stannite CdCu2GeTe4, Re on the Cd site (ReCd), 1 in 4; DFT-r2SCAN (remark: doubtful); maximum atom-resolved spin moment: 0.483 Bohr magnetons
Ca4IrO6 in #167; DFT (LDA); maximum atom-resolved spin moment: 0.545 Bohr magnetons [experimental value: ordered moment 0.42 μB (for Ir, taking the moments' arrangement from a calculation, at 4 K, by neutron diffraction, on a powder)]
BaLa2O6Ru in #148; DFT (LDA); maximum atom-resolved spin moment: 1.407 Bohr magnetons
KCr5Se8 in C2/m; DFT-r2SCAN; maximum atom-resolved spin moment: 3.069 Bohr magnetons
Ni3V2O8 in Cmce, Cu substituting for Ni (site 2 of 2), 1 in 6; DFT-PBEsol; maximum atom-resolved spin moment: 1.446 Bohr magnetons
CsCuF3(1 0 0) slab in #127, 6.4 Å film; DFT-HSE06; maximum atom-resolved spin moment: 0.819 Bohr magnetons
orthorhombic CuGeO3; r2SCAN+D3(BJ)-ATM (remark: not the ground state); maximum atom-resolved spin moment: 0.713 Bohr magnetons
CoO6RhSr in #149; DFT-HSE06; maximum atom-resolved spin moment: 1.141 Bohr magnetons